Calculated properties

hexagonal manganese monoarsenide (No. 194) / rSCAN / electronic DOS in a window of about ±0.2 eV centered on the Fermi energy 0.489 states/eV per atom / mean Fermi velocity ⟨vF⟩ 4.679 10⁵ m/s / spin polarization near EF -3.31 % / max. atomic spin moment ms 3.219 Bohr magnetons [measured: ordered moment 3.3 μB (for Mn, at 4 K, by neutron diffraction)]
rhombohedral Co3PtCu3 (No. 160) / MS1 / electronic DOS in a window of about ±0.2 eV centered on the Fermi energy 0.621 states/eV per atom / spin polarization near EF -50.00 % / max. atomic spin moment ms 1.977 Bohr magnetons
BaRh3Cu2 (P6/mmm) / r²SCAN / electronic DOS in a window of about ±0.2 eV centered on the Fermi energy 1.082 states/eV per atom / G_VRH 52.04 GPa / Hill Young's modulus EH 137.8 GPa / elastic modulus C11 185.8 GPa / elastic modulus C12 98.82 GPa / elastic modulus C13 98.40 GPa
PtPd5As (P4/mmm), +1.5% biaxial strain in the (001) plane / PBEsol / electronic DOS in a window of about ±0.2 eV centered on the Fermi energy 0.727 states/eV per atom / strain energy 4.547 meV atom⁻¹ / ⟨σ∥⟩ (tension positive) 3.109 GPa
tetragonal MnPt3Ni4 (No. 123), +0.5% biaxial strain in the (001) plane / LDA (remark: not the ground state) / electronic DOS in a window of about ±0.2 eV centered on the Fermi energy 1.667 states/eV per atom / spin polarization near EF -6.20 % / max. atomic spin moment ms 2.688 Bohr magnetons
tetragonal LaFeSi3 (No. 107), -4.5% uniaxial strain along [110], other dimensions held / PBEsol / electronic DOS in a window of about ±0.2 eV centered on the Fermi energy 0.435 states/eV per atom / strain energy 25.77 meV atom⁻¹ / uniaxial stress (tension positive) -11.53 GPa
orthorhombic Ca2PtAu (No. 38), +1.2% uniaxial strain along [100] / r2SCAN+SOC / electronic DOS in a window of about ±0.2 eV centered on the Fermi energy 0.350 states/eV per atom / mean Fermi velocity ⟨vF⟩ 6.656 10⁵ m/s / strain energy 0.447 meV atom⁻¹ / uniaxial stress (tension positive) 0.616 GPa
L12 Fe3Ga (Pm-3m), +2% uniaxial strain along [110] / SCAN / electronic DOS in a window of about ±0.2 eV centered on the Fermi energy 0.426 states/eV per atom / mean Fermi velocity ⟨vF⟩ 3.488 10⁵ m/s / spin polarization near EF -46.80 % / max. atomic spin moment ms 2.542 Bohr magnetons [measured: unstrained Fe3Ga (Fm-3m): ordered moment 2.5 μB (for Fe)]
hexagonal SrAgSn (No. 189) / r²SCAN / electronic DOS in a window of about ±0.2 eV centered on the Fermi energy 0.397 states/eV per atom / G_VRH 25.23 GPa / Hill Young's modulus EH 64.17 GPa / elastic modulus C11 75.77 GPa / elastic modulus C12 32.13 GPa / elastic modulus C13 30.92 GPa
tetragonal Ti2NiLi5 (No. 139) / AM05 / electronic DOS in a window of about ±0.2 eV centered on the Fermi energy 0.759 states/eV per atom
orthorhombic TaRu3 (No. 25) / LDA (VWN) / electronic DOS in a window of about ±0.2 eV centered on the Fermi energy 0.969 states/eV per atom / mean Fermi velocity ⟨vF⟩ 3.727 10⁵ m/s
rhombohedral Ba2IrAu (No. 160), -2.4% biaxial strain in the (0001) plane / r²SCAN (remark: doubtful: the average over energy may be far from the value at the Fermi level itself, and can even change the other way) / electronic DOS in a window of about ±0.2 eV centered on the Fermi energy 0.666 states/eV per atom